With HSE06, we obtain for monoclinic Sn$_2$As$_3$P in Cm an E$_{form}$ of -0.01 eV per atom.

Calculations on trigonal CaSc$_4$B$_4$ON$_2$ in P$\bar{3}$m1 with PBEsol yield a net spin moment of 0.00 μB/atom.

With DD-r2SCANH with spin-orbit coupling, we obtain for CaYB3O7 in Cmm2 a calculated bandgap energy of 9.03 eV.

With HSE06, we obtain for orthorhombic silicon(II) sulfide (SiS) in Pnma a calculated direct gap E$_g$^dir of 1.39 eV.

With r2SCAN+rVV10, we obtain for tetragonal SrCuPH in P4/nmm a variation of reflectance R with polarisation at 1064 nm of 79 points.

Calculations on cubic Li$_2$InSb in Fm$\bar{3}$m with r2SCAN+rVV10 yield an E$_{form}$ of -0.43 eV per atom.

Calculations on the (001) surface of tetragonal RuPt$_5$ in P4/mmm with r2SCAN yield a surface formation energy of 2.00 J/m^2.

With HSE06, we obtain for monoclinic BaPbV$_2$O$_7$ in P2$_1$ a calculated direct gap E$_g$^dir of 4.13 eV.

Calculations on Y5Pt2In4 in Pbam with r2SCAN yield a shear elastic modulus of 40 GPa and an elastic modulus (E) of 102 GPa.

Calculations on the (111) surface of tetragonal Co$_5$Ge$_2$B in I4/mcm with r2SCAN yield a surface formation energy of 1.69 J/m^2.

With G0W0 from r2SCAN, we obtain for cubic TiNiZn$_2$ in F$\bar{4}$3m a hot-electron lifetime at 2 eV (G0W0) of 4.7 fs, an electron IMFP at 2 eV (G0W0) of 1.6 nm, an electron IMFP at 5 eV (G0W0) of 0.8 nm, a G0W0 hole lifetime at 2 eV of 5.2 fs and a hole λ$_{inel}$ (2 eV, G₀W₀) of 0.5 nm.

With r2SCAN+rVV10, we obtain for orthorhombic Ba$_3$Bi$_2$O in Cmcm a ρ$_{calc}$ of 6.67 g/cm^3, a decomposition energy (negative if stable) of 58 meV atom⁻¹, an E$_{coh}$ per atom of 4.09 eV per atom and a total density of states (TDOS) at E$_F$ of 0.19 per eV per atom.

Calculations on orthorhombic ScGaN$_2$ in Pna2$_1$ with r2SCAN yield an average volume per atom of 12.8 Å³ per atom.

Calculations on hexagonal zinc monoxide (ZnO) in P6$_3$mc with r2SCAN yield a lattice contribution to the thermal conductivity along a at room temperature (Boltzmann transport, r2SCAN functional) of 37.16 W/(m K), a κ$_{lat}$,b (300 K, BTE, r2SCAN) of 37.16 W/(m K), a c-axis lattice thermal conductivity at room temperature from the Boltzmann transport equation with r2SCAN of 36.95 W/(m K), a phonon MFP at 50% of cumulative κ$_L$ at room temperature from the Boltzmann transport equation with r2SCAN of 97.4 nm, a direction-averaged phonon thermal conductivity of the isotopically pure crystal at room temperature from the Boltzmann transport equation with r2SCAN of 40.94 W/(m K) and a four-phonon contribution to the total scattering rate of heat-carrying phonons at room temperature (BTE, r2SCAN) of 13.2 %. In experiments on ZnO (wurtzite, P63mc), the thermal conductivity is 60 W/(m K) (in the basal plane) and the thermal conductivity is 69 W/(m K) (along c).

Calculations on the (312) surface of cubic Nb$_{12}$RhGe$_3$ in Fm$\bar{3}$ with r2SCAN yield a surface formation energy of 2.29 J/m^2.

Calculations on Sc5Pt2Au3PbSn2Bi2 in Imm2 with HSE06 yield a calculated direct gap E$_g$^dir of 0.51 eV, a ρ$_{calc}$ of 10.05 g/cm^3 and a decomposition energy (negative if stable) of 5 meV atom⁻¹.

With Boltzmann equation in PET-MAD, on a structure that the potential relaxed and DFT didn't, we obtain for rhombohedral Ag$_7$Mg$_3$Co$_7$Pt$_3$Au$_6$O$_{26}$ in R3 (temperature: 300, grain: 50) an isotropic average of the lattice thermal conductivity κ$_l$ at room temperature from MLP-based BTE calculations of 10.78 W/(m K), a largest eigenvalue of the κ$_l$ tensor at room temperature (MLIP + BTE) of 13.10 W/(m K), a phonon thermal conductivity κ$_{ph}$ in the direction where it is lowest, from the Boltzmann equation with an ML potential at room temperature of 9.62 W/(m K), an anisotropy factor κ$_{lat}$(max)/κ$_{lat}$(min) at room temperature from the BTE with MLIP force constants of 1.36, an isotropic average of κ$_l$ at room temperature in the absence of isotopic disorder (MLFF-based Boltzmann transport calculation) of 10.91 W/(m K) and a mean ratio of phonon linewidth to phonon frequency at room temperature from the Boltzmann equation with MLIP force constants of 0.60 %.

Calculations on kamiokite (Fe$_2$Mo$_3$O$_8$) with r2SCANh yield a calculated bandgap energy of 1.13 eV. Experiment gives it a band gap of 1.0 eV (polar hexagonal A2Mo3O8 (kamiokite type), single crystal, optical transmittance).

With LDA, we obtain for monoclinic MgPdS$_2$ in C2/m an average volume per atom of 17.6 Å³ per atom.

With perturbation theory (r2SCAN), we obtain for rhombohedral MgAs$_2$Te$_2$Se$_2$ in R$\bar{3}$m an optical dielectric constant (AMSET input) of 21.5.

With r2SCAN+rVV10, we obtain for tetragonal BiAl2Se4 in P4/nnc an E$_{form}$ of -0.85 eV per atom.

Calculations on monoclinic Zn$_5$Ga$_{12}$O$_2$N$_{14}$ in Pm with r2SCAN yield a lattice contribution to the thermal conductivity along a at room temperature (Boltzmann transport, r2SCAN functional) of 14.03 W/(m K), a κ$_{lat}$,b (300 K, BTE, r2SCAN) of 53.79 W/(m K), a c-axis lattice thermal conductivity at room temperature from the Boltzmann transport equation with r2SCAN of 45.96 W/(m K), a phonon MFP at 50% of cumulative κ$_L$ at room temperature from the Boltzmann transport equation with r2SCAN of 193.3 nm, a direction-averaged phonon thermal conductivity of the isotopically pure crystal at room temperature from the Boltzmann transport equation with r2SCAN of 42.59 W/(m K) and a four-phonon contribution to the total scattering rate of heat-carrying phonons at room temperature (BTE, r2SCAN) of 4.5 %.

Calculations on rhombohedral Cu$_3$Mn$_3$S$_8$ in R$\bar{3}$m with Meep, on r2SCAN yield a wire-grid polarizer extinction ratio at 365 nm of 18.3 dB and a WGP transmission T (λ = 365 nm) of 64 %.

With r2SCAN+rVV10, we obtain for monoclinic CsRb$_4$SnP$_3$ in P2$_1$/c a decomposition energy (negative if stable) of 17 meV atom⁻¹ and an E$_{coh}$ per atom of 2.50 eV per atom.